Calculated properties

Crystal & Space group & System & Functional & Remark & Result & experimental value \\
\hline
Ir7Rh2 & No. 162 & (11-20)-oriented surface, 7.0-Å-thick slab & GGA-PBEsol & - & work function 5.28 eV & - \\
ordered Hf0.5Ti0.5Ni & No. 11 & - & GGA-PBEsol & without LO-TO splitting & top optical phonon 256 cm-1 & - \\
hexagonal RuScSi & - & (10-10)-oriented surface, 17.8-Å-thick slab & r²SCAN & - & density of states within about 0.2 eV of the Fermi level 0.367 states/eV per atom & - \\
In2PdZr & No. 123 & neutral In_{i} defect, supercell size: 32 atoms, reference: pure elements & GGA-PBEsol & - & defect formation energy 4.59 eV & - \\
InMnRh2 & No. 225 & Pb_{In} defect, sublattice concentration 1/8 & r2SCAN+rVV10 & not the ground state & substitution energy 0.60 eV & - \\
Ba4Br6O & No. 186 & Y_{Ba} defect (10-fold site), sublattice concentration 1/16 & r2SCAN+rVV10 & doubtful: it includes the strain energy of another functional's geometry & substitution energy 2.79 eV & - \\
B-type yttria & - & (001)-oriented surface, 22.5-Å-thick slab & r²SCAN & - & electron affinity 1.27 eV & Y2O3 (Ia-3): electron affinity 1.84 eV \\
Ba4LaO5 & I4 & - & r²SCAN & - & density of states within about 0.4 eV of the Fermi level 0.215 states/eV per atom & - \\
CuGePSe & No. 160 & (11-20)-oriented surface, 17.3-Å-thick slab & OFR2 & - & work function 4.68 eV & - \\
BSTe & No. 2 & - & HSE06+D3 & - & lattice constant a 4.659 Å; lattice constant b 6.383 Å; lattice constant c 6.593 Å; density 3.392 g/cm³; mean distance to the nearest neighbour 1.921 Å; mean distance from Te to its nearest neighbour 2.134 Å & - \\
GeTaY & No. 129 & - & vdW-DF3-opt1 & doubtful: it includes the strain energy of another functional's geometry & energy of formation -0.64 eV/atom & - \\
ordered Hg0.5Zn0.5Se0.5Te0.5 & No. 156 & (11-20)-oriented surface, 10.7-Å-thick slab & MS1 & doubtful: it includes the strain energy of another functional's geometry & surface energy 0.09 J/m2 & - \\
KTlCl2 & R3m & (11-20) surface, 4.3 Å film & r2SCAN+SOC & doubtful: it includes the strain energy of another functional's geometry & surface energy 0.16 J/m2 & - \\
RhV7 & No. 139 & (100)-oriented surface, 10.4-Å-thick slab & rMS-RPBEl & - & work function 4.54 eV & - \\
C3Hf2V & No. 139 & (001)-oriented surface, 13.3-Å-thick slab & SCAN+rVV10 & - & work function 3.67 eV & - \\
β′-molybdenum(VI) oxide & No. 14 & Lu_{Mo} defect (site 1 of 2), sublattice concentration 1/8 & GGA-PBEsol & doubtful: the cell isn't fully relaxed & net spin moment of the cell 3 μB; largest spin moment on one atom 0.523 μB & - \\
BiCsNaTl & No. 160 & neutral Tl_{i} defect, supercell of 32 atoms & r2SCAN+D4 & doubtful & net spin moment of the cell 0.334 μB; largest spin moment on one atom 0.049 μB & - \\
CaMnAsH & P4/nmm & neutral H vacancy, 32-atom cell, from the pure elements & HSE & doubtful: it includes the strain energy of another functional's geometry & defect formation energy 0.56 eV & - \\
Sc2Te3 (scandium(III) telluride) & No. 148 & - & SevenNet-l3i5 (machine-learned potential) & - & volume 30.6 Å³/atom & Sc2Te3 (Fddd): volume 29.41 Å³/atom (298 K, diffraction) \\
GaRh4Sc3 & No. 166 & - & HSE & doubtful: the average over energy may be far from the value at the Fermi level itself, and can even change the other way & density of states within about 0.4 eV of the Fermi level 0.195 states/eV per atom & - \\
SrPtGa & P-6m2 & (11-20) surface, 4.3 Å film & PET-OMAD-S (machine-learned potential) & - & surface energy 0.83 J/m2 & - \\
Mn2SiW & No. 123 & neutral V_{Si} defect, supercell of 32 atoms & r²SCAN & doubtful: the moment doesn't fit the electron count, so bands are partly filled on this k-mesh & theoretical gap between filled and empty levels 0.000 eV & - \\
WMo2Co2 & I4mm & (110) surface, 4.4 Å film & HSE & doubtful: it includes the strain energy of another functional's geometry & surface energy 2.96 J/m2 & - \\
Al6As5B2N2P & No. 1 & - & r²SCAN & - & energy of mixing from Al3BNP3 and Al3BNAs3 in the Cm structure -8.078 meV/atom & - \\